Computed values

At the PBE level, Tl$_{2}$ZnI$_{4}$ (No. 4) shows an E$_{f}$ of -0.77 eV per atom. According to PBE+D3(BJ), Na$_{2}$S (sodium sulfide) (No. 225) (remark: doubtful: it includes the strain energy of another functional's geometry) has an E$_{f}$ of -1.18 eV per atom. When it is measured, the formation enthalpy is -364.8 kJ/mol (298 K). At the LDA level, monoclinic dicopper tin trisulfide (remark: doubtful: it includes the strain energy of another functional's geometry) shows an E$_{f}$ of -0.42 eV per atom. Experimentally, Cu2SnS3 (Cc) has a formation enthalpy of -264 kJ/mol (from its formation enthalpy from sulphides). According to r²SCAN, ordered Ga$_{0.5}$Al$_{0.5}$P (No. 26) (remark: doubtful: it includes the strain energy of another functional's geometry) has an E$_{f}$ of -0.62 eV per atom. At the PBEsol level, TlIn$_{3}$S$_{4}$ (No. 121) shows an E$_{f}$ of -0.30 eV per atom. At the PBEsol level, Sr3CaPb12 (Im-3m) (remark: doubtful: it includes the strain energy of another functional's geometry) shows an E$_{f}$ of -0.38 eV per atom. At the PBE+D3(BJ) level, a sheet of BiSbI6 (R3) (1 layer) shows an E$_{f}$ of -0.65 eV per atom. At the PET-OMat-S (machine-learned potential) level, ThSi2-type BaGe2 (I41/amd) shows an E$_{f}$ of -0.51 eV per atom. According to PBE+D3, Al$_{2}$Ga$_{2}$AsPSb$_{2}$ (No. 6) has an E$_{f}$ of -0.27 eV per atom. According to PET-MAD-S 1.6 (machine-learned potential), Nb2CN (P-3m1) has an E$_{f}$ of -1.00 eV per atom. According to PET-OMat-S (machine-learned potential), Fe2GeSi (P21) has an E$_{f}$ of -0.27 eV per atom. At the LDA level, In$_{4}$Al$_{2}$P$_{3}$As$_{3}$ (No. 8) (remark: doubtful: it includes the strain energy of another functional's geometry) shows an E$_{f}$ of -0.30 eV per atom. At the PBEsol level, ordered ZnS$_{0.75}$Se$_{0.25}$ (No. 38) (remark: doubtful: it includes the strain energy of another functional's geometry) shows an E$_{f}$ of -0.74 eV per atom. At the PBE+D3 level, GeSnSi$_{2}$O$_{8}$ (No. 143) (remark: doubtful: it includes the strain energy of another functional's geometry) shows an E$_{f}$ of -2.10 eV per atom. At the PBEsol level, Ti$_{5}$VN$_{6}$ (No. 12) shows an E$_{f}$ of -1.84 eV per atom. According to PET-MAD-S 1.6+D3(BJ) (machine-learned potential), ordered NbBr$_{1.5}$Cl$_{2.5}$ (No. 1) has an E$_{f}$ of -1.47 eV per atom. According to PET-MAD-S 1.6+D3(BJ) (machine-learned potential), CaAgP (No. 189) has an E$_{f}$ of -0.91 eV per atom. According to MACE-MPA-0+D3(BJ) (machine-learned potential), ordered InTe$_{0.5}$Se$_{0.5}$ (No. 160) has an E$_{f}$ of -0.37 eV per atom. According to WC, ZnCd$_{3}$Te$_{2}$Se$_{2}$ (No. 35) (remark: doubtful: it includes the strain energy of another functional's geometry) has an E$_{f}$ of -0.46 eV per atom. According to PBEsol, Pb$_{4}$HfZrSn$_{2}$O$_{12}$ (No. 38) (remark: doubtful: it includes the strain energy of another functional's geometry) has an E$_{f}$ of -1.98 eV per atom. At the SevenNet-l3i5 (machine-learned potential) level, GeSn2N4 (I-42d) shows an E$_{f}$ of 0.20 eV per atom. According to PBEsol, Al$_{2}$B$_{2}$P$_{3}$N (No. 6) has an E$_{f}$ of -0.38 eV per atom. According to r2SCAN+rVV10, zinc-blende aluminum phosphide (remark: doubtful: it includes the strain energy of another functional's geometry) has an E$_{f}$ of -0.73 eV per atom. Measurements on it find a formation enthalpy of -39.8 kcal/mol, or -0.863 eV/atom (298 K). At the LDA level, HFeSe$_{2}$ (No. 58) (remark: doubtful: it includes the strain energy of another functional's geometry) shows an E$_{f}$ of -0.24 eV per atom.